Simulation summary

Formula, Symmetry, Case, Theory, Remark, Theoretical bandgap energy [eV], experimental value
TaNbAsP, Imm2, -2.4% biaxial strain in the (010) plane, LAK, -, 0.00, -
BiNbCl8, "C2/m, no. 12", -, HSE03, -, 0.92, -
epsilon-FeSi, P213, -, HSEsol, "doubtful: the step to a band edge, which was taken from another method's bands, may not hold here", 1.37, "band gap 0.06 eV (B20 cubic chiral, single crystal, electrical resistivity)"
Na2InScO4, "P-3m1, no. 164", using the Cu2InScO4 cell parameters, GW (G0W0 from PBE), -, 2.85, -
TaNbGa6, "P4/mmm, no. 123", +3% isotropic strain within the (001) plane, MS2, -, 0.00, -
In4GaAl3N8, "Cm, no. 8", -, HSE06@PBE, -, 1.73, -
SiO2, "I41/amd, no. 141", -1.6% strain applied along the [100] axis, DFT (PBEsol), -, 6.20, unstrained SiO2 (phase not stated): band gap 9.0 eV (indirect)
BaPb3, "R-3m, no. 166", -2.25% isotropic strain within the (0001) plane, revTPSS, -, 0.00, "unstrained BaPb3 (R-3m): band gap 0 eV (a metal, no gap)"
TlAlPAs, "R3m, no. 160", -, GW (G0W0 from PBE), -, 0.66, -
C14 Laves phase ZrCr2, -, -, DFT (r2SCAN), -, 0.00, -
ScInO3, "R3c, no. 161", -, HSE03, -, 4.14, -
SnCd3Se3Te, "P4mm, no. 99", -, DFT (LDA), -, 0.00, -
SnSTe, "P63mc, no. 186", -, r²SCAN+D3(BJ), -, 0.00, -
Ga2AlP3, Imm2, +2.25% shear strain between [001] and [100], HSE06@PBE, -, 2.22, -
Hg4CBr4, "I4/mmm, no. 139", using the Cd4CBr4 cell parameters, DFT (PBE), -, 0.00, -
CdZnS2, "R3m, no. 160", using the CdZnSe2 cell parameters, HSE06@PBE, -, 1.96, -